Computed values

Task: estimate the DFT-PBEsol result for ZnMg2S2Se in No. 5.
Answer: lowest zone-center optical phonon frequency (negative if imaginary) 70.48 cm⁻¹, mean electronic dielectric constant ε_∞ 6.628 and n_avg (long-wavelength limit, mean over directions) 2.575

Q: What does SevenNet-0 (machine-learned potential) give for Cu6GaSb in No. 25 (at 10 gigapascals)?
A: The average volume per atom is 12.7 Å3/atom.

Task: estimate the DFT-HSE06 result for AlB2-type titanium diboride in No. 191.
Answer: density of states within about 0.2 eV of the Fermi energy 0.109 states/eV per atom, isotropic shear modulus μ (Hill approximation) 284.6 GPa, E_VRH 634.0 GPa, elastic modulus C11 716.1 GPa, elastic modulus C12 67.52 GPa and elastic modulus C13 102.9 GPa
Experiment gives it a shear modulus of 262.6 GPa (single crystal, 300 K, rectangular parallelepiped resonance), a Young's modulus of 550 GPa (C32), a C11 of 660 GPa (single crystal, dynamic resonance), a C12 of 49 GPa (by resonant ultrasound spectroscopy, on a single crystal) and a C13 of 98.4 GPa (single crystal, 300 K, rectangular parallelepiped resonance).

Task: estimate the EAM (force field) result for Co8Pt in I4/mmm.
Answer: B_0 180 GPa

Q: What does DFT-HSE06 give for Pt2Ni3Ge4 in P3m1?
A: The calculated electronic band gap is 0.00 eV.

Q: What does DFT-PBEsol give for CoAgSb6 in No. 148?
A: The average volume per atom is 23.8 Å3/atom.

Q: What does mBEEF give for Ta2Sn2S7Se in P3m1 (+4.5% shear strain between [11-20] and [1-100])?
A: The density of states within about 0.4 eV of the Fermi energy is 0.297 states/eV per atom.

Task: estimate the PET-OMat-S (machine-learned potential) result for FeCo9Ni2 in P3m1.
Answer: B_0 154 GPa

Q: What does WC give for HfSn3O8 in No. 3?
A: The calculated direct band gap is 2.363 eV.

Q: What does DFT (LDA) give for TiTaNbMo6 in No. 149 (+1.5% (0001) biaxial strain)?
A: The calculated electronic band gap is 0.00 eV.

Q: What does PBEsol+DMFT give for VIrCoSn in F-43m (on the lattice of MnIrCoSn)?
A: The maximum PM-phase persistent d-shell moment is 1.289 Bohr magnetons and the largest instantaneous d-shell magnetic moment is 2.153 Bohr magnetons.

Task: estimate the DFT-HSE06 result for TiGeO4 in No. 82 (fixed SiGeO4 cell).
Answer: ⟨d⟩ from the Ti site to its 4 NNs 1.794 Å

Task: estimate the SevenNet-0 (machine-learned potential) result for Hf3Ru4Sb in No. 166.
Answer: elastic modulus C44 30.74 GPa, Poisson's ratio ν_H in the Hill approximation 0.418, polycrystalline longitudinal sound velocity 4.332 km s⁻¹, polycrystalline shear wave velocity 1.629 km s⁻¹ and Debye temperature from elastic constants 213.9 K

Q: What does GW (G0W0@PBE) give for silver tetrachloroaurate (AgAuCl4) in No. 12?
A: The calculated electronic band gap is 2.57 eV.

Q: What does optB88-vdW give for C2H8N6NiS2 in No. 14?
A: The electron effective mass m* is 2.58 m₀.

Task: estimate the DFT-PBEsol result for CaCdCu4O6 in No. 11 (remark: doubtful: the k-mesh, or the interpolation on it, may be too coarse).
Answer: isotropic shear modulus μ (Hill approximation) 31.51 GPa and E_VRH 83.40 GPa

Q: What does DFT-PBEsol give for trirutile lithium hexafluorotitanate (under biaxial strain of +2.4% in the (100) plane, other dimensions fixed)?
A: The reciprocal of the direction-averaged inverse hole effective mass is 3.941 m₀, the E(ε) − E(0) is 2.773 meV/atom and the mean in-plane normal stress in the tension-positive convention is 2.575 GPa.

Q: What does DFT-HSE06 give for Tl4WO5 in I4?
A: The electron effective mass m* is 0.35 m₀.

Task: estimate the HSE06+D3 result for C6H7N3OS in No. 14.
Answer: average volume per atom 10.6 Å3/atom
Experiment gives it a volume of 9.96 Å³/atom (294 K, diffraction).

Q: What does TM give for NbSn2Se6 in No. 12 (at 0.5 gigapascals)?
A: The density of states within about 0.2 eV of the Fermi energy is 0.227 states/eV per atom.

Q: What does DFT-HSE06 give for CaPb2SnTe3S in No. 6?
A: The calculated electronic band gap is 1.09 eV.

Task: estimate the DFT-PBEsol result for NiGaSi2O6 in No. 146 (R3-type order, 50% pairs of dissimilar atoms).
Answer: density of states within about 0.4 eV of the Fermi energy 0.286 states/eV per atom, spin polarisation in the vicinity of the Fermi level -62.63 % and maximum local spin moment 1.462 Bohr magnetons

Q: What does MVS give for monoclinic CaGe2O5 (at 8 gigapascals)?
A: The reciprocal of the direction-averaged inverse hole effective mass is 2.613 m₀.

Q: What does DFT (LDA) give for Sc4GeSe3 in P2/c (remark: doubtful: it includes the strain energy of another functional's geometry)?
A: The enthalpy of formation is -1.61 eV/atom.